Formula	Space group	Method	Lattice thermal conductivity along a at 300 K by the Boltzmann equation in r2SCAN [W/(m K)]	Lattice thermal conductivity along b at 300 K by the Boltzmann equation in r2SCAN [W/(m K)]	Lattice thermal conductivity along c at 300 K by the Boltzmann equation in r2SCAN [W/(m K)]	Free path beyond which half of the heat is carried at 300 K by the Boltzmann equation in r2SCAN [nm]	Mean lattice thermal conductivity with one isotope of each element at 300 K by the Boltzmann equation in r2SCAN [W/(m K)]	Share of the heat-carrying phonons' scattering that is by four-phonon collisions at 300 K by the Boltzmann equation in r2SCAN [%]	lab value
TbPO4	I41/amd	DFT-r2SCAN	14.15	14.15	19.13	73.1	15.83	5.0	-
Ag2GaBS4	I-4, no. 82	DFT-r2SCAN	1.04	1.04	0.80	6.9	0.97	29.1	-
Na2Zn2O3	P2_1/c, no. 14	DFT-r2SCAN	2.47	1.97	1.88	3.1	2.15	23.6	-
AlSb	-	r²SCAN+rVV10	56.30	56.30	56.30	322.8	58.70	21.2	thermal conductivity = 57 W/(m K) (300 K, handbook value), thermal conductivity = 0.6 W/(cm K) (298 K, lattice part)
ordered Ga0.875Al0.125Sb	F-43m, no. 216	r²SCAN+rVV10	35.47	35.47	35.47	669.4	36.22	19.0	-
Cd2SnSiN4	Pmn2_1, no. 31	DFT-r2SCAN	23.60	16.77	21.21	202.3	21.72	5.4	-
NaSrAs	P-62m	r²SCAN+rVV10	2.50	2.50	3.34	20.6	2.79	9.0	-
Ba2(CN2)F2	P-3m1, no. 164	DFT-r2SCAN	2.49	2.49	1.22	7.9	2.07	44.5	-